{"compound": "KLiSnS2", "space_group": "C2/m", "system": "pressure: 1 GPa", "method": "PET-MAD-S 1.6+D3(BJ) (machine-learned potential)", "cell volume per atom [Å³ per atom]": 24}
{"compound": "SrTiN2", "space_group": "P4/nmm", "method": "LDA", "cell volume per atom [Å³ per atom]": 14}
{"compound": "CaAuLi", "space_group": "Imm2", "system": "pressure: 3 GPa", "method": "PET-OMat-S (machine-learned potential)", "cell volume per atom [Å³ per atom]": 21}
{"compound": "CuNiIn3", "space_group": "P3m1", "method": "PET-OMat-S (machine-learned potential)", "cell volume per atom [Å³ per atom]": 19}
{"compound": "SiGe7", "space_group": "I-42m", "method": "r2SCAN", "cell volume per atom [Å³ per atom]": 22}
{"compound": "Sn2HfGeAs4", "space_group": "Cm", "method": "r2SCAN+D3(BJ)", "cell volume per atom [Å³ per atom]": 28}
{"compound": "MoAl3", "space_group": "Fmmm", "method": "PET-OMat-S (machine-learned potential)", "cell volume per atom [Å³ per atom]": 15, "experiment": "MoAl3 (Cm): volume = 15.11 Å³/atom (diffraction)"}
{"compound": "ScBiO3", "space_group": "C2/m", "method": "LDA", "cell volume per atom [Å³ per atom]": 14, "experiment": "ScBiO3 (C2): volume = 13.73 Å³/atom (diffraction)"}
{"compound": "MoCu", "space_group": "P4/mmm", "method": "PBEsol", "cell volume per atom [Å³ per atom]": 13}
{"compound": "VWRhPt", "space_group": "Pmmm", "method": "PET-OMat-S (machine-learned potential)", "cell volume per atom [Å³ per atom]": 15}
{"compound": "Y4AsSbBi2", "space_group": "P2/m", "method": "PBEsol", "cell volume per atom [Å³ per atom]": 28}
{"compound": "zinc-blende gallium(III) nitride", "method": "r2SCAN+D3(BJ)", "cell volume per atom [Å³ per atom]": 11, "experiment": "GaN (P63mc): volume = 11.52 Å³/atom (diffraction)"}